Mn3Ag2Cu5 [P4/mmm], biaxially strained by -0.8% in the (001) plane by DFT (PBEsol) -> volume 13.1 Å³ per atom
BeY3PS4 [P-43m], biaxially strained by -1.5% in the (001) plane by PET-MAD-S 1.6 (machine-learned potential) -> energy relative to the unstrained cell 2.690 meV/atom, mean in-plane stress, positive in tension -1.305 GPa
Rb2KFeO3 [C2/m] by PBE+U -> volume 20.6 Å³ per atom
nickel(II) bromide (NiBr2) [R-3m], biaxially strained by +2.4% in the (0001) plane by vdW-DF-C09 (remark: doubtful: differences from other cells or methods may come from unequal k-meshes, smearings or other settings) -> lowest optical phonon at the zone centre (negative if imaginary) 110.2 cm⁻¹
Pd3Ni3In2Sb2 [Pmm2] by DFT-LDA -> volume 16.7 Å³ per atom
Al3B5As8 [Cm] by r2SCAN meta-GGA -> shortest distance from Al to its first shell of neighbours 2.165 Å, longest distance from Al to its first shell of neighbours 2.481 Å
delta′-niobium mononitride [P63/mmc], P63/mmc before relaxation by r2SCAN meta-GGA -> bulk modulus 334 GPa; vs measured: NbN (hexagonal epsilon-NbN, P63/mmc): bulk modulus 360 GPa (powder, synchrotron XRD in diamond-anvil cell)
pyrite-type ruthenium disulphide, biaxially strained by +0.75% in the (001) plane by HSE06@PBE -> calculated smallest direct gap 2.124 eV; vs measured: unstrained RuS2 (Pa-3): smallest direct gap 1.85 eV
BaSrHfPbO6 [Pmm2] by DFT-LDA -> calculated smallest direct gap 1.467 eV
CdI2-type germanium diselenide, lattice fixed to that of SnSe2 by DFT-LDA -> mean Fermi velocity 3.231 10⁵ m/s
Ni2Si [I4/mmm] by DFT (PBEsol) (remark: without LO-TO splitting) -> highest zone-center phonon 416 cm⁻¹
R8 silicon by DFT-LDA (remark: doubtful: it includes the strain energy of another functional's geometry) -> energy relative to the diamond structure 118.2 meV/atom
BaCa2PbO [P4/mmm] by DFT (PBE) (remark: without LO-TO splitting) -> highest zone-center phonon 282 cm⁻¹
Mg2AlTaO6 [P4/mmm] by GW (G₀W₀@PBE) -> calculated band gap 3.04 eV
TiCoSi [P-62m], -2% axial strain in the [1-100] direction by PET-OMat-S (machine-learned potential) -> energy relative to the unstrained cell 3.693 meV/atom, uniaxial stress, positive in tension -4.506 GPa
RuSi2 [Fm-3m], lattice fixed to that of CoSi2 by DFT-LDA -> density of states within about 0.2 eV of the Fermi level 0.568 states/eV per atom, mean Fermi velocity 6.725 10⁵ m/s
tetragonal titanium dihydride by SevenNet-l3i5 (machine-learned potential) -> formation energy -0.49 eV per atom; vs measured: formation enthalpy -144 kJ/mol (the most negative of five values that differ by 15%)
YGa3N4 [Cmmm] by MACE-MPA-0 (machine-learned potential) -> volume 11.1 Å³ per atom
TiBiFe2O6 [R3] by MACE-MPA-0 (machine-learned potential) (remark: not the ground state) -> shear modulus (Hill average) 32.43 GPa, Young's modulus (Hill average) 89.44 GPa, elastic constant C11 200.2 GPa, elastic constant C12 104.2 GPa, elastic constant C13 87.65 GPa, elastic constant C33 159.9 GPa
GaAl5As6 [Cm], -1% uniaxial strain along [100] by PET-OMAD-S (machine-learned potential) -> energy relative to the unstrained cell 0.682 meV/atom, uniaxial stress, positive in tension -0.942 GPa
titanium monosilicide (TiSi) [Cmmm], -2.4% axial strain in the [001] direction by PBE+rVV10L -> calculated band gap 0.00 eV; vs measured: unstrained TiSi (Pnma): band gap 0 eV (metallic, no gap)
LaCuPb [P63/mmc] by WC -> calculated band gap 0.00 eV
K2TiWO6 [P4/mmm] by DFT (PBEsol) -> formation energy -2.44 eV per atom
Ge2CO6 [C222] by HSE06@PBE -> calculated smallest direct gap 4.957 eV
Ba2ZrNbO6 [P4/mmm] by DFT (PBEsol) -> volume 14.2 Å³ per atom
AlPb2NbO6 [Pmm2] by DFT (PBE) -> calculated band gap 1.85 eV
MgTiNi2Bi2 [R3m], +2% biaxial strain in the (0001) plane by GW (G₀W₀@PBE) (remark: doubtful: the step to a band edge, which was taken from another method's bands, may not hold here) -> calculated band gap 0.00 eV
CdZnSe2 [P3m1], +1% biaxial strain in the (0001) plane by DFT (PBEsol) -> lattice constant a 4.170 Å, lattice constant c 6.789 Å, density 5.454 g/cm³, mean distance to the nearest neighbour 2.501 Å, shortest distance from Se to its first shell of neighbours 2.443 Å, longest distance from Se to its first shell of neighbours 2.632 Å
theta-Al2O3 [C2/m] by r2SCAN meta-GGA -> calculated smallest direct gap 5.781 eV; vs measured: Al2O3 (α, R-3c): band gap 8.8 eV (direct)
SnSSe [P3m1], on the lattice of GeSSe by DFT-LDA -> shear modulus (Hill average) 35.78 GPa, Young's modulus (Hill average) 93.48 GPa, elastic constant C11 207.2 GPa, elastic constant C12 72.24 GPa, elastic constant C13 40.03 GPa, elastic constant C33 85.93 GPa
Ga6As5Sb [Cm] by WC -> calculated band gap 0.00 eV
BiRuSc2O6 [R3] by AM05 -> calculated band gap 0.00 eV